First-principles data

| Crystal | Symmetry | System | Functional | Remark | Result | measured |
|---|---|---|---|---|---|---|
| Ce3BeCrS7 | P63 | (11-20) surface, ending in Ce over CeS2, 2 S, Ce and 2 S | r2SCAN | - | local magnetic moment of the topmost Ce atoms 1.02 Bohr magnetons; local magnetic moment of the topmost Cr atoms 2.66 Bohr magnetons | - |
| Ca5Sn2As6 | Pbam | Pm on Ca's site, site 4g at 0.13 0.57 0 | r2SCAN+rVV10 with HSE06 band edges | further charges may be stable; 4f levels left out | transition level ε(+/0) measured from the VBM 0.79 eV; transition level ε(+/0) measured down from the CBM 0.01 eV | - |
| ZrCoAs | Pnma | interstitial As (As_i) diffusion, path: the easiest | r2SCAN on a learned potential's paths | - | diffusion barrier 1.05 eV | - |
| ScCu2Si2 | I4/mmm | (101)-oriented surface, top layer a half-occupied layer of Sc, then Cu | r2SCAN | - | surface formation energy 1.7 J/m2 | - |
| Ca2Pb | Pnma | Pb-site N, growth conditions most conducive to defect formation | r2SCAN with HSE06 band edges | - | formation energy (EF = Eg/2) 1.81 eV | - |
| Ruddlesden-Popper Ba2SnO4 | - | Sn-site Al, growth conditions most conducive to defect formation | r2SCAN with HSE06 band edges | further charges may be stable | formation energy in the 0 charge state with the Fermi level at the valence band maximum 1.24 eV; formation energy in the -1 charge state with the Fermi level at the valence band maximum 2.58 eV | - |
| K3BAs2 | C2/c | H interstitial defect, growth conditions most conducive to defect formation | r2SCAN+rVV10 with HSE06 band edges | - | formation energy (EF = Eg/2) 1.24 eV | - |
| CaGe(BO3)2 | R-3 | Ge-site Al | r2SCAN with HSE06 band edges | further charges may be stable | transition level ε(0/-) measured from the VBM 1.71 eV; transition level ε(0/-) measured down from the CBM 4.99 eV | - |
| MgCdSe2 | P3m1 | Mg vacancy | HSE06 | - | transition level ε(2+/0) measured from the VBM 0.79 eV; transition level ε(2+/0) measured down from the CBM 1.57 eV; transition level ε(0/-) measured from the VBM 0.81 eV; transition level ε(0/-) measured down from the CBM 1.55 eV; transition level ε(-/2-) measured from the VBM 0.90 eV; transition level ε(-/2-) measured down from the CBM 1.46 eV | - |
| Cu2CdSiSeS3 | Cm | (001)-oriented surface, top layer a half-occupied layer of Cu, then SeS, from the bulk band edges | r2SCAN | - | ionisation energy 4.8 eV | - |
| ordered Mg0.4Cd0.6Te0.2S0.8 | I-4m2 | Te on the S site, 4f position, fractional coordinates 0, 0.5, 0.64, optimal growth conditions for forming this defect | r2SCAN+rVV10 with HSE06 band edges | - | formation energy in the 0 charge state with the Fermi level at the valence band maximum 0.49 eV | - |
| ordered Mg0.5Hg0.5SiP2 | I-4 | Si on the Mg site | r2SCAN with HSE06 band edges | - | 300 K emission peak width (FWHM) for capture of a VBM hole by the +1 charge state 0.34 eV | - |
| C6H5O7PSSn2 | P-1 | - | r2SCAN+rVV10 | - | volume per atom 12 A^3/atom | volume 12.98 Å³/atom (293 K, diffraction) |
| ordered Ga0.75Al0.25N | Pm | (010)-oriented surface, top layer GaAlN2, then Ga2N2, from the bulk band edges | r2SCAN | - | EA 3.1 eV | - |
| β-Sr2SiO4 | P21/c | Sr-site Fe, site multiplicity 4, Wyckoff letter e, coordinates 0.31 0.16 0.08 | r2SCAN with HSE06 band edges | - | transition level ε(2+/+) measured from the VBM 1.01 eV; transition level ε(2+/+) measured down from the CBM 5.33 eV; transition level ε(+/0) measured from the VBM 2.10 eV; transition level ε(+/0) measured down from the CBM 4.24 eV; transition level ε(0/-) measured from the VBM 4.19 eV; transition level ε(0/-) measured down from the CBM 2.15 eV | - |
| Na3Ca3AlP4 | P63mc | (21-30)-oriented surface, top layer Na (out of NaCa), then Ca, Na (out of NaAlP), P, P, Ca, Na, P, AlP (out of NaAlP), Ca (out of NaCa) and NaCa, from the bulk band edges | r2SCAN | - | EA 1.1 eV | - |
| Li4UO5 | I4/m | (001)-oriented surface, top layer Li4UO5, then Li4UO5 | r2SCAN | - | outward displacement of the outermost Li atoms relative to the slab centre -0.16 Å; outward displacement of the outermost U atoms relative to the slab centre 0.03 Å | - |
| CaFeO3 | Pnma | - | r2SCAN | - | shortest Fe–O bond length 1.90 Å; shortest Ca–O bond length 2.35 Å | - |
| C9H7BrCuN3O2 | P-1 | (111)-oriented surface, top layer CNH2Br, then CuC4N2H, from the bulk band edges | r2SCAN+rVV10 | - | ionisation energy 4.6 eV | - |
| sinoite (Si2ON2) | - | (010)-oriented surface, top layer 2 N, then 2 Si, from the bulk band edges | HSE06 | - | ionisation energy 7.8 eV | - |
| NiTi2O5 | Cmcm | (001) surface, ending in O over TiO, from the bulk band edges | r2SCAN+U | - | EA 3.8 eV | - |
| ordered PbZr0.5Ti0.5O3 | R3m | Cr interstitial defect | r2SCAN with HSE06 band edges | further charges may be stable | ZPL position for electron capture by a center of charge +3 1.96 eV; lattice reorganization energy λ (e⁻ capture, initial q = +3) 0.60 eV; mean phonon energy ħω for electron capture at q = +3 54 meV; classical electron capture barrier for charge state +3 0.78 eV; emission peak energy for radiative electron capture in charge state +3 1.36 eV; 300 K emission peak width (FWHM) for capture of a CBM electron by the +3 charge state 0.48 eV | - |
| TmMoO4F | C2/m | F vacancy | HSE06 | further charges may be stable; 4f levels left out | transition level ε(+/0) measured from the VBM 4.39 eV; transition level ε(+/0) measured down from the CBM 0.83 eV | - |
| CaNpBr6 | C2/m | - | r2SCAN+rVV10 | - | volume per atom 34 A^3/atom | - |